First-principles data

formula, space group, case, theory, remark, result, observed
(001) Nb3Ta2C4 surface, C2/m, -, DFT-r2SCAN, -, work function 3.63 eV, -
GdPb14CsS16, P4/mmm, -, r2SCAN+rVV10, the magnetic order is undecided, total magnetic moment per atom 0.22 μB per atom, -
Bi3Ba8AsSe2, C2, -, HSEsol, -, calculated E_gap 1.32 eV, -
W2AcSi2C, P4/mmm, -, DFT-r2SCAN, -, volume per atom 17.0 Å³ per atom, -
Ca3LiSiS3, I-43m, -, DFT-r2SCAN, -, G 32 GPa; modulus of elasticity 80 GPa, -
Lu2Si2O7, P21/c, -, DFT-r2SCAN, -, G 74 GPa; modulus of elasticity 191 GPa, "Lu2Si2O7 (beta (type C), C2/m): Young's modulus = 198 GPa (ceramic, 300 K, nanoindentation)"
Mg4CdO5, I4/m, -, DFT-r2SCAN, -, volume per atom 10.1 Å³ per atom, -
TiO2, Pbcn, -, DFT-r2SCAN, -, static dielectric constant for point-charge screening 328.7, -
ordered Mg0.8Cd0.2Te, I-4, start: r²SCAN, GW (G0W0 from r2SCAN), -, calculated E_gap 3.82 eV, -
SnPbBaF6, P4/nmm, -, r2SCAN+U, -, total magnetic moment per atom 0.00 μB per atom, -
ordered Ta0.2Nb0.8C, Immm, -, DFT-r2SCAN, -, formation enthalpy -0.65 eV per atom, -
(001) anti-Ruddlesden-Popper Ca4P2O surface, -, -, r2SCAN+rVV10, -, ionisation energy 3.54 eV, -
La3GeTe2, P-3m1, -, rev-vdW-DF2, -, total magnetic moment per atom 0.00 μB per atom, -
AuPd2Ni3, P-1, -, DFT-r2SCAN, the magnetic order is undecided, total magnetic moment per atom 0.42 μB per atom, -
Ge7Si9, P1, -, DFT-r2SCAN, -, volumetric mass density 3.73 g/cc; energy relative to the most stable decomposition products 8 meV/atom; crystal binding energy relative to isolated atoms 4.32 eV per atom, -
Hf2O(AsO4)2, C2/m, "neutral O vacancy, O-rich", DFT-r2SCAN, -, formation enthalpy 2.46 eV, -
(100) MgSiF6 surface, Fm-3m, -, DFT-r2SCAN, -, surface energy γ 0.49 J/m², -
Zn2MgO3, Cc, -, DFT-r2SCAN, -, volume per atom 11.8 Å³ per atom, -
YGeTe3, P-31c, -, DFT-r2SCAN, -, formation enthalpy -0.89 eV per atom, -
IrMgAc3, Imm2, -, r2SCAN+rVV10, -, G 18 GPa; modulus of elasticity 47 GPa, -
TbYB4, P6/mmm, -, r2SCAN+rVV10, 4f moments left out, total magnetic moment per atom 0.00 μB per atom, -
(102) CoSi3P4 surface, I-42m, slab: large, DFT-r2SCAN, -, r2SCAN-calculated adsorption energy E_ads for H2O -0.97 eV; r2SCAN-calculated adsorption energy E_ads for NH3 -1.40 eV; E_ads(H2O) − E_ads(NH3) (r2SCAN) 0.44 eV, -
(010) Sc2B3C surface, Pmma, -, DFT-r2SCAN, -, work function 3.26 eV, -
AgBi8Sc7B16O48, P-1, -, DFT-r2SCAN, -, volumetric mass density 5.50 g/cc; energy relative to the most stable decomposition products 9 meV/atom; crystal binding energy relative to isolated atoms 6.06 eV per atom, -
Cr2Rb2O7, C2/c, start: r²SCAN, G0W0 from r2SCAN, -, smallest direct quasiparticle gap from G0W0 on top of r2SCAN 5.69 eV; difference between the direct and fundamental band gaps (G0W0 from r2SCAN) 0.00 eV, -
ZnLuAsO, R-3m, -, DFT-HSE06, -, calculated smallest direct gap 1.23 eV; calculated E_g^SOC 1.04 eV, -
HgBaSe, P63/mmc, -, r2SCAN+rVV10, -, B_0 37 GPa, -
SnBaSb2, I4/mcm, -, DFT-HSE06, -, calculated E_gap 0.00 eV, -
Gd2GaTaO7, Imma, -, DFT-HSE06, -, calculated E_gap 4.55 eV, -
Bi7La7CaTeO32, P2, -, DFT-HSE06, -, calculated E_gap 2.47 eV, -
HgHf2, P63/mmc, -, DFT-r2SCAN, -, B_0 106 GPa, -
NbKN2, P41212, -, DFT-HSE06, -, calculated smallest direct gap 2.67 eV, -